PBE0@PBE run on ordered Mg0.75Zn0.25O in C2/m, (001)-plane biaxial strain: +1.5% finished: computed band gap = 5.37 eV
PW91 run on Zr2Hf2S3Se5 in P3m1, (0001)-plane biaxial strain: +2% finished: computed band gap = 0.42 eV
vdW-DF-C09 run on Al2Sc in Fd-3m, lattice fixed to that of ScCo2 finished: computed band gap = 0.00 eV; vs expt.: unstrained Al2Sc (C15 (Cu2Mg type), Fd-3m): band gap 0 eV (a metal, no gap)
DFT-PBEsol run on Al2GaInSb4 in Pm, uniaxial strain ∥ [001]: -1.5%, transverse dimensions constant finished: computed band gap = 0.23 eV
DFT-PBE run on ZrNb2N3 in Immm, -1.2% biaxial strain in the (100) plane finished: computed band gap = 0.00 eV
DFT-HSE06 run on Ba2FeTaO6 in Fm-3m finished: computed band gap = 2.72 eV
DFT (LDA) run on betaII-lithium orthovanadate, (001)-plane biaxial strain: +1.5% finished: computed band gap = 3.91 eV; vs expt.: unstrained Li3VO4 (Pmn21): optical gap 3.87 eV (single crystal, UV-visible transmission edge)
DFT-HSE06 run on Sb8Te3Se9 in Pm, +1% uniaxial strain along [010], other dimensions held finished: computed band gap = 0.87 eV
PW91 run on monoclinic TaBiBa2O6 finished: computed band gap = 2.42 eV; vs expt.: TaBiBa2O6 (R-3): band gap 3.2 eV (film, 40 nm, optical absorption)
HSEsol run on PtPdS2 in Pmmm, ordering with Pmmm symmetry, 67% of pairs unlike finished: computed band gap = 0.95 eV
PW91 run on ZrTiN2 in P4/mmm finished: computed band gap = 0.00 eV
DFT-PBEsol run on Hf3Ru3BiAsP in P-6, at 5 GPa finished: computed band gap = 0.00 eV
PBE+D3(BJ) run on K4AsF in R-3m, lattice fixed to that of Rb4AsF (remark: doubtful: so small a gap may close between the k-points) finished: computed band gap = 0.06 eV
HSE06@PBE run on 2H-PbI2 in P-3m1, -3.6% biaxial strain in the (0001) plane, other dimensions held finished: computed band gap = 2.69 eV; vs expt.: unstrained PbI2 (hexagonal, P-3m1): band gap 2.32 eV (298 K)
DFT-PBEsol run on ZrGeO4 in P21/c finished: computed band gap = 2.31 eV
PBE0@PBE run on GeZnO2 in P4mm finished: computed band gap = 2.87 eV